Simulation summary

Rh15Pt9Sn4 (space group C2/m) was studied in r²SCAN, where its cell volume per atom equals 15.0 Å^3/atom.

Within r²SCAN, Na3LiO2 (space group P-1, #2) is found to have a cell volume per atom of 13.2 Å^3/atom.

V5B2HSe (space group I4/mcm) was studied in r²SCAN, where its cell volume per atom equals 10.1 Å^3/atom.

C15 HfZn2 (space group Fd-3m) was studied in r²SCAN, where its cell volume per atom equals 16.1 Å^3/atom. Experiment gives HfZn2 (Fd-3m) a volume of 16.34 Å³/atom (diffraction).

Within r²SCAN, Ag3Ir4O14 (space group R-3m, #166) is found to have a cell volume per atom of 12.1 Å^3/atom.

Within r2SCAN+rVV10, IrSbPS4Br3 (space group P-1, #2) is found to have a cell volume per atom of 27.5 Å^3/atom.

Bi2CdZnO4Cl2 (space group Pm, #6) was studied in r2SCAN+D4, where its cell volume per atom equals 18.1 Å^3/atom.

Within r2SCAN+D4, As2Se3 (space group Pna21) is found to have a cell volume per atom of 28.4 Å^3/atom. Experiment gives As2Se3 (P21/c) a volume of 25.93 Å³/atom (diffraction).

Within r²SCAN, Ta3VSb12O32 (space group P1, #1) is found to have a cell volume per atom of 13.2 Å^3/atom.

Within r²SCAN, Hf5GaGe3 (space group P6_3/mcm, #193) is found to have a cell volume per atom of 18.3 Å^3/atom.

Pd6Sn5Sb (space group Pmn21) was studied in r²SCAN, where its cell volume per atom equals 19.7 Å^3/atom.

Ga7GeTcSi7O28 (space group P1, #1) was studied in r²SCAN, where its cell volume per atom equals 11.2 Å^3/atom.

Within r²SCAN, ScPd7 (space group Fm-3m, #225) is found to have a cell volume per atom of 15.3 Å^3/atom.

Within r²SCAN, Sr2Nb2O7 (space group P2_1, #4) is found to have a cell volume per atom of 13.8 Å^3/atom. As measured, Sr2Nb2O7 (Cmc21) has a volume of 13.58 Å³/atom (diffraction).

Sb2SBr4 (space group P1, #1) was studied in r2SCAN+rVV10, where its cell volume per atom equals 30.6 Å^3/atom.

W5Re2C7 (space group Amm2, #38) was studied in r²SCAN, where its cell volume per atom equals 10.3 Å^3/atom.

Within r2SCAN+rVV10, Ba8MgMn2Pd8Zn (space group P2/m) is found to have a cell volume per atom of 32.6 Å^3/atom.

Within r2SCAN+D4, Hf2GeTe2 (space group P-3c1) is found to have a cell volume per atom of 27.0 Å^3/atom.

Within HSE06, Be2SeS (space group Pmc2_1, #26) is found to have a cell volume per atom of 15.6 Å^3/atom.

Hf7N8 (space group Fm-3m) was studied in r²SCAN, where its cell volume per atom equals 12.2 Å^3/atom.

Ni5Sb4O15 (space group P-3, #147) was studied in r²SCAN, where its cell volume per atom equals 10.6 Å^3/atom.

Within r²SCAN, MgGaAlSnN4 (space group P-421c) is found to have a cell volume per atom of 12.3 Å^3/atom.

NaMgAl2SbTe3 (space group Cm, #8) was studied in r2SCAN+rVV10, where its cell volume per atom equals 32.4 Å^3/atom.

Li2CuAsS4 (space group I-4, #82) was studied in r²SCAN, where its cell volume per atom equals 19.6 Å^3/atom.